| formula | space group | system | method | cell volume per atom [Å3/atom] | measured |
|---|---|---|---|---|---|
| ErMn2Ge2 | I4/mmm | - | r²SCAN+rVV10 | 17.6 | - |
| WRh2Zn | P4/mmm | - | r2SCAN | 14.0 | - |
| Cu4PtZr | F-43m, No. 216 | - | r2SCAN | 13.4 | - |
| Ba2TiO4 | P21/c | - | HSE06 | 17.8 | volume 17.61 Å³/atom (diffraction) |
| NbTe5 | Cmcm, No. 63 | spin polarization neglected | r²SCAN+rVV10 | 31.9 | - |
| SrBaSiS4 | Pnma, No. 62 | - | HSE06 | 25.1 | - |
| La4Ge3 | I-43d, No. 220 | - | r2SCAN | 29.6 | - |
| CuAg3S2 | I41/a, No. 88 | - | r2SCAN | 19.2 | CuAg3S2 (I41/amd): volume 18.41 Å³/atom (diffraction) |
| CdTe | - | - | r²SCAN+rVV10 | 34.6 | volume 34.01 Å³/atom (diffraction) |
| Ag3CsSe2 | C2/m, No. 12 | - | r2SCAN | 26.4 | volume 26.02 Å³/atom (diffraction) |
| GaY6S4 | Cmcm, No. 63 | - | r²SCAN+rVV10 | 22.7 | - |
| AlGa2AsTe3 | Cm, No. 8 | - | HSE06 | 28.9 | - |
| B1 ZrN | - | - | PBEsol | 11.8 | volume 11.99 Å³/atom (diffraction) |
| AlCo2Y2 | Immm, No. 71 | - | vdW-DF-cx | 18.0 | - |
| HgRuEr4 | F-43m, No. 216 | - | r²SCAN+rVV10 | 24.1 | - |
| Ac4GeTe3 | Cmmm, No. 65 | - | r²SCAN+rVV10 | 36.9 | - |
| Mo2O11P2 | Pnma, No. 62 | - | r²SCAN+U | 14.2 | volume 13.79 Å³/atom (diffraction) |
| TaScGe | I4/mmm, No. 139 | - | r²SCAN+rVV10 | 18.7 | - |
| Ru11Co5 | P4/mmm, No. 123 | - | r2SCAN | 12.7 | - |
| CuMg14AlO16 | Pmmm | - | r2SCAN | 9.3 | - |
| Ba8SnW16O51(TeO3)7 | Cm | - | r2SCAN | 14.9 | - |
| InNi2BiO6 | R3, No. 146 | - | r2SCAN | 11.5 | - |
| Hf3ZrC2 | R-3m | - | r2SCAN | 16.7 | - |
| PbSi7 | P-43m, No. 215 | - | r²SCAN+rVV10 | 22.0 | - |